Within PBE, hexagonal ErRh3B2 (#191) is found to have a mean atomic volume of 13.2 Å3/atom. Measurements on ErRh3B2 (C2/m) find a volume of 12.79 Å³/atom (diffraction).
Within r2SCAN, monoclinic MnCrF5 (#15) is found to have a mean atomic volume of 12.8 Å3/atom. Experiment gives it a volume of 13.26 Å³/atom (diffraction).
orthorhombic Nd2CrN2S (#59) was studied in r2SCAN, where its mean atomic volume equals 16.8 Å3/atom.
monoclinic B8Se12S3I6 (#11) was studied in r2SCAN+rVV10, where its mean atomic volume equals 28.7 Å3/atom.
orthorhombic CsTl4Cl5 (#63) was studied in PBE, where its mean atomic volume equals 35.8 Å3/atom.
Within PBEsol, KCu2S2 (I4/mmm) is found to have a mean atomic volume of 18.5 Å3/atom.
orthorhombic Mn2MoCl6 (#58) was studied in r2SCAN+U, where its mean atomic volume equals 24.0 Å3/atom.
CuCr2O7 (C2/c) was studied in PBE, where its mean atomic volume equals 20.7 Å3/atom.
Within r2SCAN, orthorhombic Mn3NiZnGa (#71) is found to have a mean atomic volume of 13.7 Å3/atom.
tetragonal NaCuSe (#129) was studied in r2SCAN, where its mean atomic volume equals 18.7 Å3/atom. Measurements on it find a volume of 19.11 Å³/atom (diffraction).
orthorhombic La3US4 (#65) was studied in PBE, where its mean atomic volume equals 24.3 Å3/atom.
HfIrPt2 (P4/mmm) was studied in r2SCAN, where its mean atomic volume equals 15.8 Å3/atom.
tetragonal LaMnZnGe2 (#119) was studied in r2SCAN, where its mean atomic volume equals 19.7 Å3/atom.
double perovskite Ba2InTaO6 was studied in r2SCAN+rVV10, where its mean atomic volume equals 14.2 Å3/atom.
Within r2SCAN, TiVCrB2 (P42/mnm) is found to have a mean atomic volume of 10.0 Å3/atom.
Within HSE06, monoclinic Si2O3(SO4) (#5) is found to have a mean atomic volume of 14.5 Å3/atom.
Within r2SCAN, rhombohedral MgAl2Se4 (#166) is found to have a mean atomic volume of 24.7 Å3/atom.
Na2NiO2 (Cmc21) was studied in r2SCAN, where its mean atomic volume equals 11.6 Å3/atom. As measured, Na2NiO2 (Cmc21) has a volume of 11.84 Å³/atom (diffraction).
Within r2SCAN, orthorhombic MnFe2Se4 (#23) is found to have a mean atomic volume of 25.0 Å3/atom.
Ba3Zn2Sb2Te2 (R-3m) was studied in r2SCAN+rVV10, where its mean atomic volume equals 34.8 Å3/atom.
Within r2SCAN+U, orthorhombic CuIn2TiO6 (#51) is found to have a mean atomic volume of 11.8 Å3/atom.
Within r2SCAN+rVV10, tetragonal ZrNCl (#129) is found to have a mean atomic volume of 16.8 Å3/atom. Experiment gives ZrNCl (R-3m) a volume of 17.29 Å³/atom (diffraction).
Within r2SCAN+rVV10, rhombohedral Rb2NaAu3As2 (#166) is found to have a mean atomic volume of 26.5 Å3/atom.
Within r2SCANh, cubic perovskite RbNbO3 is found to have a mean atomic volume of 13.1 Å3/atom. Experimentally, RbNbO3 (P-1) has a volume of 17.27 Å³/atom (diffraction).